rhombohedral BaTiO₃ [R3m, No. 160] by DFT-PBEsol → calculated direct band gap 2.522 eV; vs measured: BaTiO3 (P4mm): smallest direct gap = 3.05 eV (298 K, optical absorption)
zinc-blende AlAs, +4.5% strain applied along the [001] axis by GFN1-xTB (tight binding) → lowest Γ-point phonon frequency excluding acoustic modes (imaginary reported as negative) 327.0 1/cm
antifluorite K₂Te by DFT-PBEsol → theoretical density 2.602 g/cc, mean nearest-neighbour distance 3.494 Å, lattice parameter a 8.069 Å, ⟨d⟩ from the Te site to its 8 NNs 3.494 Å; vs measured: density = 2.51 g/cm³ (fluorite, X-ray), a = 8.168 Å (antifluorite)
AlSb [F4̄3m, No. 216] by PET-OMAD-S+D3(BJ) (machine-learned potential) → volume per atom 28.2 A^3/atom; vs measured: volume = 28.86 Å³/atom (diffraction)